Computed values

HSE06@PBE gives tetragonal AgGaS₂ a calculated E_g of 2.02 eV. In the lab, AgGaS2 (I-42d) shows a band gap of 2.58 eV.
HSE06@PBE gives cubic perovskite BaZrO₃ a calculated E_g of 5.06 eV. In the lab, it shows a band gap of 5.3 eV (cubic perovskite).
r²SCAN+D3(BJ) gives ordered Sn₀.₁₂₅Si₀.₈₇₅C [#156] (+6.75% shear deformation between [11-20] and [0001]) a calculated E_g of 0.80 eV.
PBE gives a sheet of ZrSe2 a calculated E_g of 0.50 eV.
WC gives MgH2 [Pa-3] a calculated E_g of 2.57 eV.
r2SCAN predicts that Sr₂CuSbO₆ [#225] (uniaxial strain ∥ [001]: +2%) has a calculated E_g of 0.00 eV.
PBE0@PBE gives ordered W₀.₅Mo₀.₅SSe [#156] a calculated E_g of 1.82 eV. Experiment gives W0.5Mo0.5SSe (alloy, P63/mmc) an optical gap of 1.74 eV (nanostructure, UV-Vis absorbance).
r2SCAN gives NiCu₃ [#47] (-3.6% equibiaxial strain in (001)) a calculated E_g of 0.00 eV. Measurements on unstrained Cu0.75Ni0.25 (alloy, Fm-3m) find a band gap of 0 eV (metallic, no gap).
PBE predicts that ordered BeSe₀.₇₅S₀.₂₅ [#215] ((111)-plane biaxial strain: -3%, cell clamped out of plane) has a calculated E_g of 2.34 eV.
PBEsol predicts that TiSiC₂ [#186] (same cell size and shape as ZrSiC₂) has a calculated E_g of 1.15 eV.
GW (G₀W₀@PBEsol) gives GeSi₂ [#164] (+2% equibiaxial strain in (0001)) a calculated E_g of 0.75 eV.
GFN1-xTB (tight binding) predicts that ordered WS₀.₂₅Se₁.₇₅ [#6] (+0.5% equibiaxial strain in (001)) has a calculated E_g of 1.35 eV.
HSE06@PBE predicts that ZnIn2O4 [Pnma] (at 4.5 GPa) has a calculated E_g of 2.22 eV.
PBEsol gives CdSnMgO3 [Pmm2] a calculated E_g of 0.51 eV.
HSE06 predicts that MoReTe₄ [#187] (at 2 gigapascals) has a calculated E_g of 0.00 eV.
r2SCAN gives ordered Hg₀.₅Cd₀.₅Se₀.₅Te₀.₅ [#123] a calculated E_g of 0.00 eV.
PBEsol+D3(BJ) predicts that Cd2In3GaO8 [R-3m] has a calculated E_g of 0.87 eV.
HSE06 gives rock-salt LiCl a calculated E_g of 7.74 eV. Measurements on LiCl (Fm-3m) find a band gap of 9.4 eV (NaCl structure).
HSE06@PBE gives CaPbF4 [P4/nmm] a calculated E_g of 5.35 eV.
PBE gives a 2D sheet of LuNbN₂Br₂ (same cell size and shape as ScNbN₂Br₂) a calculated E_g of 0.93 eV.
LDA predicts that ZrTi2FeNi2 [P21/m] (-1% biaxial strain in the (001) plane) has a calculated E_g of 0.00 eV.
PBEsol gives Ag₃CuPd₂Sn₂ [#38] a calculated E_g of 0.00 eV.
HSE06@PBE gives Cs₆OI₄ [#167] a calculated E_g of 3.23 eV.
PBE+D3(BJ) predicts that ZrWS₃Te [#156] has a calculated E_g of 0.00 eV.
LDA (VWN) gives SiGe7 [P-43m] (remark: doubtful: the gap is so narrow that the bands may be crossed or inverted) a calculated E_g of 0.08 eV.
rev-vdW-DF2 predicts that CuN₂ [#63] (at 20 gigapascals) has a calculated E_g of 0.00 eV.
HSE06@PBE gives Rb₃Ge₃Br₂ClI₆ [#8] ((001)-plane biaxial strain: +1.5%, cell clamped out of plane) a calculated E_g of 1.06 eV.
GW (G₀W₀@PBEsol) predicts that ordered Sn₀.₅Si₀.₅O₂ [#65] has a calculated E_g of 3.72 eV.
WC gives SnC₂O₆ [#5] a calculated E_g of 2.38 eV.
r²SCAN+rVV10 predicts that LuAlO₃ [#12] (same cell size and shape as InAlO₃) has a calculated E_g of 4.76 eV.
mBJ gives ordered Na₀.₅Li₀.₅AsSe₂ [#8] (uniaxial strain ∥ [010]: +1%) a calculated E_g of 0.67 eV.
PBE gives CsTiBr₃ [#194] (uniaxial strain ∥ [1-100]: +2%) a calculated E_g of 0.00 eV.